Task: estimate the AM05 result for La2Mg4PtZn (Amm2).
Answer: formation energy from the elements -0.40 eV per atom

Task: estimate the EAM (force field) result for FeNi (Pm-3m).
Answer: V/N 11.6 Å³ per atom
Experimentally, FeNi (P4/mmm) has a volume of 11.49 Å³/atom (diffraction).

Task: estimate the DFT (PBEsol) result for In3S4 (Cmmm) (with the lattice vectors of Sc3S4).
Answer: incompressibility 110 GPa

Task: estimate the DFT (PBEsol) result for ordered ZrSiTe0.5Se0.25S0.25 (I4mm).
Answer: calculated E_gap 0.00 eV

Q: What does HISS give for AlCu4Li (C2/m) (uniaxially strained by -1% along [001]) (remark: doubtful: it relaxed to a cell whose proportions differ from the given one's by over 8%)?
A: The calculated E_gap is 0.00 eV.

Task: estimate the rMS-RPBEl result for Nb3Pt2 (P63/mmc).
Answer: DOS near EF (about ±0.2 eV) 0.878 states/eV per atom

Q: What does DFT (r2SCAN) give for CoCuRuTi3 (I4/mmm) (-0.75% (001) biaxial strain)?
A: The DOS near EF (about ±0.4 eV) is 0.760 states/eV per atom, the DOS spin polarization near EF is 19.75 %, the highest spin magnetic moment among all atomic sites is 1.388 μB, the E(ε) − E(0) is 1.185 meV/atom and the mean biaxial stress (tension positive) is -1.642 GPa.

Q: What does DFT (r2SCAN) give for epsilon-Bi2O3 (Pccn)?
A: The mh* (harmonic average over directions) is 0.859 m0.

Q: What does DFT (LDA) give for sodium carbide (NaC) (P-6m2)?
A: The calculated E_gap is 0.00 eV.

Task: estimate the HSE06+D3(BJ) result for C7H5IO2 (P21) (pressure: 3 GPa).
Answer: V/N 10.1 Å³ per atom
When C7H5IO2 (P21) at ambient pressure is measured, the volume is 11.98 Å³/atom (153 K, diffraction).

Task: estimate the DFT (r2SCAN) result for ordered LiIn0.5Al0.5Se0.75S1.25 (P1) (+0.5% (100) biaxial strain) (remark: doubtful).
Answer: mh* (harmonic average over directions) 0.700 m0

Q: What does DFT (PBEsol) give for Rb2GeClBr5 (I4mm) (+0.8% biaxial strain in the (001) plane)?
A: The CBM effective mass is 0.33 m0.

Task: estimate the DFT (PBEsol) result for indium(III) oxide (In2O3) (C2/m) (with the lattice vectors of Gd2O3) (remark: doubtful: the gap is so narrow that the bands may be crossed or inverted).
Answer: calculated E_gap 0.02 eV
As measured, unstrained In2O3 (Ia-3) has a band gap of 2.8 eV (indirect).

Task: estimate the MACE-MPA-0 (machine-learned potential) result for NiO4Sb (I41md) (remark: without LO-TO splitting).
Answer: maximum zone-center phonon frequency (no LO-TO splitting) 732 cm^-1

Q: What does DFT (PBEsol) give for ordered LaTa0.5Nb0.5O4 (P2)?
A: The V/N is 13.5 Å³ per atom.

Q: What does PBE0 give for GeO8Zr3 (I-42m)?
A: The calculated smallest valence-to-conduction band gap at the same k-point is 6.732 eV.

Task: estimate the SCAN result for Br6CrMgRb (P312).
Answer: net spin moment 0.33 μB per atom

Q: What does optPBE-vdW give for hafnium diselenide (HfSe2) (Pnma)?
A: The V/N is 21.3 Å³ per atom.

Q: What does SCAN give for Li2MoF6 (P312) (remark: doubtful: it includes the strain energy of another functional's geometry)?
A: The formation energy from the elements is -2.92 eV per atom.

Task: estimate the DFT (PBEsol) result for MgCd3Zn2Se6 (P3m1).
Answer: formation energy from the elements -0.68 eV per atom

Task: estimate the PBEsol+D3(BJ)+U result for EuHg (R-3m) (remark: doubtful: it includes the strain energy of another functional's geometry).
Answer: energy relative to the CsCl-type phase 249.8 meV/atom

Task: estimate the DFT (PBEsol) result for Ag2SrTe2 (C2/c).
Answer: CBM effective mass 0.34 m0

Q: What does DFT (PBEsol) give for Ta4Mo3W (P4/mmm) (on the lattice of Ta4Nb3W)?
A: The calculated E_gap is 0.00 eV.

Task: estimate the PBEsol+SOC result for rhenium hexachloride (ReCl6) (P-31m) (-2% (0001) biaxial strain).
Answer: net spin moment 0.08 μB per atom

Task: estimate the DFT (LDA) result for VCu3 (Fm-3m).
Answer: V/N 11.4 Å³ per atom

Q: What does DFT (PBEsol) give for Fe7Co2 (P-3m1) (+1.5% biaxial strain in the (0001) plane, other dimensions held)?
A: The mean nearest-neighbour (NN) spacing is 2.414 Å, the smallest first-neighbour distance of cobalt is 2.409 Å and the longest Co bond length in the first coordination shell is 2.459 Å.

Q: What does DFT (PBEsol) give for SrRhNiBiSb (P4/nmm)?
A: The V/N is 21.7 Å³ per atom.

Q: What does DFT (PBEsol) give for Li4O5U (I4/m) (+2.25% (001) biaxial strain)?
A: The static relative permittivity is 18.4.

Task: estimate the MACE-MPA-0 (machine-learned potential) result for Mg2AgAuSe4 (Cmmm).
Answer: formation energy from the elements -0.57 eV per atom

Q: What does hybrid DFT (HSE06) give for BaBiHgNa (F-43m) (+1.5% (111) biaxial strain)?
A: The calculated smallest valence-to-conduction band gap at the same k-point is 1.029 eV, the E(ε) − E(0) is 1.536 meV/atom and the mean biaxial stress (tension positive) is 0.579 GPa.

Q: What does hybrid DFT (HSE06) give for ScB12 (Fm-3m) (at 6 GPa)?
A: The DOS near EF (about ±0.4 eV) is 0.065 states/eV per atom.

Task: estimate the DFT (r2SCAN) result for NbW2Mo4 (C2/m) (at 4 GPa).
Answer: lattice parameter along the a axis 18.18 Å, lattice parameter b 4.473 Å, cell length c 2.738 Å, D_calc 12.66 g/cm^3, mean nearest-neighbour (NN) spacing 2.714 Å and smallest first-neighbour distance of molybdenum 2.699 Å